{"compound": "trigonal MnFeCo₄Ni₂", "space_group": "P3m1", "system": "1 + 1 superlattice", "method": "DFT-PBEsol", "cell volume per atom [Å³/atom]": 10.4}
{"compound": "Sn2SiGeC4", "space_group": "P3m1", "system": "3 + 3 superlattice", "method": "DFT-PBE", "cell volume per atom [Å³/atom]": 13.8}
{"compound": "trigonal In₄AlGaSb₆", "space_group": "P3m1", "system": "2 + 2 superlattice", "method": "DFT-PBE", "cell volume per atom [Å³/atom]": 34.4}
{"compound": "tetragonal Al₂SbAs", "space_group": "P-4m2", "system": "3 + 3 superlattice", "method": "PET-OMAD-S+D3(BJ) (machine-learned potential)", "cell volume per atom [Å³/atom]": 25.1}
{"compound": "orthorhombic InGaAlAs₂Sb", "space_group": "Pmm2", "system": "1 + 1 superlattice", "method": "DFT-PBE", "cell volume per atom [Å³/atom]": 27.7}
{"compound": "HgZnSeS", "space_group": "P3m1", "method": "Stillinger-Weber (force field)", "cell volume per atom [Å³/atom]": 24.0}
{"compound": "tetragonal CdHgO₂", "space_group": "P4/nmm", "system": "4 + 4 superlattice", "method": "PET-OMat-S (machine-learned potential)", "cell volume per atom [Å³/atom]": 14.4, "observed": "CdHgO2 (C2/m): volume = 15.04 Å³/atom (diffraction)"}
{"compound": "Pt", "space_group": "P63/mmc", "method": "EAM (force field)", "cell volume per atom [Å³/atom]": 15.1, "observed": "Pt (Fm-3m): volume = 15.09 Å³/atom (diffraction)"}
{"compound": "hexagonal LaYSc₂O₆", "space_group": "P-6m2", "system": "2 + 2 superlattice", "method": "DFT-PBE", "cell volume per atom [Å³/atom]": 14.5}
{"compound": "tetragonal LaPd₂Sb₂", "space_group": "P4/nmm", "method": "optB88-vdW", "cell volume per atom [Å³/atom]": 24.0}
{"compound": "orthorhombic ZrVRe", "space_group": "Imma", "method": "BLYP", "cell volume per atom [Å³/atom]": 17.6}
{"compound": "monoclinic AlGaNP", "space_group": "Pm", "system": "1 + 1 superlattice", "method": "PET-MAD-S 1.6 (machine-learned potential)", "cell volume per atom [Å³/atom]": 15.2}